Crystal	Symmetry	Case	observed	Functional	Remark	Result
Ba4Se3S	Pm-3m	-	-	GW (G₀W₀@PBE)	-	calculated electronic band gap 3.18 eV
W2MoO9	Cmmm	+2% uniaxial strain along [010]	-	DFT-PBE	-	E(ε) − E(0) 6.334 meV/atom; uniaxial normal stress (compression negative) 6.529 GPa
Ge3Si5	Cm	-	-	DFT-PBE	-	calculated smallest direct gap 0.773 eV
In4Te2SeS	P3m1	-	-	PBE+D3(BJ)	-	mean NN distance 2.722 Å; a-axis length 4.150 Å; cell length c 17.05 Å; average In-site bond length (4 nearest neighbors) 2.748 Å
Ti2Ga	P63/mmc	at 2.5 GPa	Ti2Ga (P63/mmc) at ambient pressure: volume = 16.15 Å³/atom (diffraction)	DFT (LDA)	-	average volume per atom 14.8 Å³/atom
RuPd2NiSi2	P3m1	-	-	PET-OMat-S (machine-learned potential)	without LO-TO splitting	highest-frequency Γ mode without LO–TO splitting 356 1/cm
HfTi5C3N3	Cm	-	-	DFT-r2SCAN	-	a-axis length 13.40 Å; unit-cell parameter b 3.065 Å; cell length c 6.143 Å; density 6.703 g/cm3; mean NN distance 2.124 Å; lattice parameter β (conventional cell) 103.2 deg
Co2WMoO8	P2	-2.4% uniaxial strain along [100]	-	DFT-PBE	-	distance from Mo to its farthest first-shell neighbor 2.159 Å; mean transverse normal strain 0.753 %
WMo3S5Se3	Cm	+2.4% biaxial strain in the (100) plane, other dimensions held	-	GFN1-xTB (tight binding)	-	electron effective mass m* 0.81 mₑ
Pt3Cd3AlAs	Pmm2	-	-	DFT-PBEsol	-	electronic DOS in a window of about ±0.2 eV centered on the Fermi energy 0.279 states/eV per atom
HgCd2SeTe2	I-4m2	-	-	PET-OMAD-S (machine-learned potential)	-	ΔHf -0.34 eV/atom
NiSi	Pmmn	-	bulk modulus = 162 GPa (powder, 300 K, diamond anvil cell XRD to 44 GPa)	optB88-vdW	-	bulk modulus 148 GPa
HfNb7C2N6	Pmm2	at 15 GPa	-	DFT-PBE	-	electronic DOS in a window of about ±0.4 eV centered on the Fermi energy 0.416 states/eV per atom
rock salt muriate of potash	-	-	band gap = 8.7 eV	GW (G₀W₀@PBE)	-	calculated smallest direct gap 8.105 eV
Hf2N2Se	P-3m1	on the lattice of Hf2N2S	-	SevenNet-0 (machine-learned potential)	-	bulk modulus 205 GPa
antifluorite dilithium telluride	-	-	volume = 22.93 Å³/atom (diffraction)	DFT-PBE	-	average volume per atom 23.0 Å³/atom